First-principles data

pyrite-type SiO$_2$, 6 GPa
functional: HSE06 hybrid DFT
V/N: 7.1 A^3/atom
measured: SiO2 (P3121) at ambient pressure: volume = 12.62 Å³/atom (diffraction)

Ag$_2$CuSn intermetallic [#44]
functional: DFT-LDA
remark: doubtful: it includes the strain energy of another functional's geometry
formation energy: 0.06 eV atom⁻¹

SrAg$_2$Al intermetallic [#160]
functional: MACE-MPA-0 (machine-learned potential)
formation energy: -0.21 eV atom⁻¹

CrB-type YGe [Cmcm], -1.2% uniaxial strain along [100]
functional: optB88-vdW
V/N: 23.2 A^3/atom

Sc$_3$InS (scandium indium sulfide) [#221]
functional: HSE06 hybrid DFT
calculated band-gap energy: 0.00 eV

YLuCu$_2$Te$_4$ (yttrium lutetium copper telluride) [#10]
functional: DFT (PBEsol)
formation energy: -0.85 eV atom⁻¹

MgB$_2$GeN$_4$ [#121], +2.4% strain along [100], no Poisson relaxation
functional: HSE06 hybrid DFT
calculated band-gap energy: 4.35 eV

yttrium silver gold telluride (Y₄Ag₃AuTe₂) [#44]
functional: HSE06 hybrid DFT
formation energy: -0.77 eV atom⁻¹

TaNbRu$_4$Rh$_2$ intermetallic [#123]
functional: PET-OMat-S (machine-learned potential)
formation energy: -0.28 eV atom⁻¹

Ca3GaN3 [P4/mmm]
functional: DFT (PBEsol)
electronic density of states near the Fermi level (within about 0.2 eV): 0.228 states/eV per atom
VRH shear modulus G: 45.61 GPa
Young's modulus (Voigt–Reuss–Hill average): 114.6 GPa
single-crystal elastic constant C11: 143.9 GPa
single-crystal elastic constant C12: 36.47 GPa
single-crystal elastic constant C13: 48.05 GPa

Fe$_9$SnSi$_2$ (iron tin silicide) [#71]
functional: MACE-MPA-0 (machine-learned potential)
formation energy: -0.16 eV atom⁻¹

Be$_2$CdZn$_3$Te$_6$ (beryllium cadmium zinc telluride) [#156]
functional: r2SCAN meta-GGA
calculated smallest valence-to-conduction band gap at the same k-point: 1.829 eV

BaSrCa$_2$Sb$_2$O [#107], -3.6% (001) biaxial strain, out-of-plane dimension fixed
functional: HSE06 hybrid DFT
remark: without LO-TO splitting
maximum zone-center phonon frequency (no LO-TO splitting): 331 cm-1

TiIr intermetallic [#123]
functional: HSE06 hybrid DFT
V/N: 14.7 A^3/atom
measured: volume = 15.21 Å³/atom (diffraction)

CaCu$_2$Au$_3$ intermetallic [#191]
functional: DFT (PBEsol)
single-crystal elastic constant C33: 202.0 GPa
single-crystal elastic constant C44: 44.40 GPa
intraband plasma frequency ω$_p$ (isotropic average): 5.598 eV
intraband plasma frequency ω$_p$ (E ∥ ab): 4.657 eV
Drude ħω_p (c-axis component): 7.115 eV
ρ$_{0λ}$ averaged over transport directions: 13.18 10⁻¹⁶ Ω m²

MnNi5 [Cmmm]
functional: MACE-MPA-0 (machine-learned potential)
VRH shear modulus G: 91.12 GPa
Young's modulus (Voigt–Reuss–Hill average): 234.6 GPa
Poisson's ratio ν$_H$ in the Hill approximation: 0.287
longitudinal wave speed c$_L$ in a polycrystal: 5.969 km/s
isotropic aggregate V$_S$: 3.262 km/s
Debye temperature (elastic): 483.2 K